Calculated properties

1. AuCdCs₂I (P4/nmm), P = 2 GPa: DFT-PBEsol (remark: without LO-TO splitting) top optical phonon 127 cm⁻¹
2. Ru2Al3 (I4/mmm), +3.38% shear strain between [100] and [001]: DFT-PBEsol (remark: without LO-TO splitting) top optical phonon 413 cm⁻¹
3. BeS₃SeZn₃ (R3m): DFT (r2SCAN) (remark: without LO-TO splitting) top optical phonon 590 cm⁻¹
4. MgO₃V (Cmcm): PET-OMat-S+D3(BJ) (machine-learned potential) (remark: without LO-TO splitting) top optical phonon 966 cm⁻¹
5. Al₂AsIn₃Sb₄ (R3m), under biaxial strain of +2% in the (101̄0) plane: SevenNet-0 (machine-learned potential) (remark: without LO-TO splitting) top optical phonon 291 cm⁻¹
6. Ga₅InP₅Sb (P3m1), under biaxial strain of -1.2% in the (0001) plane: DFT-PBEsol (remark: without LO-TO splitting) top optical phonon 374 cm⁻¹
7. Cd3BeSeTe3 (Pmm2): DFT-PBEsol (remark: without LO-TO splitting) top optical phonon 447 cm⁻¹
8. CoMnNiPt (Pmmm), (001) biaxial strain, ε∥ = +1.5%, ε⊥ = 0: MACE-MPA-0 (machine-learned potential) (remark: without LO-TO splitting) top optical phonon 234 cm⁻¹
9. HgSc2SeTe3 (P1): DFT-PBEsol (remark: without LO-TO splitting) top optical phonon 274 cm⁻¹
10. Ge₃LaRh (I4mm): PET-OMAD-S (machine-learned potential) (remark: without LO-TO splitting) top optical phonon 260 cm⁻¹ [expt.: highest zone-centre phonon 267.1 cm⁻¹ (body-centred tetragonal, non-centrosymmetric, single crystal, 10 K, Raman scattering)]
11. AlBaCuSi₂ (I4̄m2), +0.8% uniaxial strain parallel to [001]: DFT-PBEsol (remark: without LO-TO splitting) top optical phonon 353 cm⁻¹
12. Zr4GeSi (I422), -4.5% biaxial strain in the (100) plane: MACE-MPA-0 (machine-learned potential) (remark: without LO-TO splitting) top optical phonon 276 cm⁻¹
13. CsH₂N (Cm), under biaxial strain of -1% in the (100) plane: DFT (r2SCAN) (remark: without LO-TO splitting) top optical phonon 3436 cm⁻¹
14. RhSn₂ (I4/mcm): DFT (r2SCAN) (remark: without LO-TO splitting) top optical phonon 228 cm⁻¹
15. MgIn2SnN4 (I-42m): DFT-PBEsol (remark: without LO-TO splitting) top optical phonon 612 cm⁻¹
16. AuCa₄Cu₃Ga₂ (Cm), (001) biaxial strain, ε∥ = +2%, ε⊥ = 0: DFT-PBEsol (remark: without LO-TO splitting) top optical phonon 199 cm⁻¹
17. Al₂N₅Sc₂Y (R3m): PET-OMAD-S (machine-learned potential) (remark: without LO-TO splitting) top optical phonon 703 cm⁻¹
18. ordered Mg₀.₇₅Hg₀.₂₅Te (P4̄3m), P = 2 GPa: hybrid DFT (HSE06) (remark: without LO-TO splitting) top optical phonon 282 cm⁻¹
19. Al₃GaP₃Sb (Amm2): GFN1-xTB (tight binding) (remark: without LO-TO splitting) top optical phonon 384 cm⁻¹
20. O₈P₂SrZr (C2/m): MACE-MPA-0 (machine-learned potential) (remark: without LO-TO splitting) top optical phonon 1141 cm⁻¹
21. NiS₂ (Pnnm): PET-OMat-S (machine-learned potential) (remark: without LO-TO splitting) top optical phonon 406 cm⁻¹ [expt.: NiS2 (Pa-3): highest zone-centre phonon 490 cm⁻¹ (Raman)]
22. Ba₂PbSSe₃Sn (Pm): DFT-PBEsol (remark: without LO-TO splitting) top optical phonon 189 cm⁻¹
23. AgAsCaSr (F4̄3m): MACE-MPA-0 (machine-learned potential) (remark: without LO-TO splitting) top optical phonon 138 cm⁻¹
24. Li₃N (Pm3̄m): DFT-PBEsol (remark: without LO-TO splitting) top optical phonon 685 cm⁻¹